DFT results

We ran r²SCAN+U+rVV10 on monoclinic copper metagermanate [C2/m] and found that its bulk elastic modulus is 60 GPa. Measurements on CuGeO3 (Pmma) find a bulk modulus of 40 GPa.
We ran r2SCAN on TlScSiS4 [P21] and found that its E_f is -1.24 eV atom⁻¹.
We ran r2SCAN on orthorhombic Os3Ir7Al11 [Cmmm] and found that its volume is 13.4 Å³/atom.
We ran HSE06 on monoclinic Cd5I8 [P2/m] and found that its computed bandgap energy is 2.72 eV.
We ran the study of doping limits (r²SCAN+rVV10, against HSE06's band edges) on CaMgSeS [R3m] and found that its p-type Fermi level limit above Ev is -0.19 eV, its n-type doping limit below the conduction band minimum is 0.23 eV and its larger of the n-type and p-type doping limits is 0.23 eV.
When GeSe2 [I212121] is calculated with r²SCAN+rVV10, the E_f is -0.27 eV atom⁻¹. Experiment gives GeSe2 (P21/c) a formation enthalpy of -102 kJ/mol (by combustion calorimetry in fluorine).
We ran r²SCAN+U+rVV10 on tetragonal Tl2La2Ti3O10(001) [I4/mmm] and found that its surface energy σ is 0.25 J m⁻².
When the (10-10) surface of MgTaAs2 [P63/mmc] is calculated with r2SCAN, the E_vac − EF is 4.51 eV.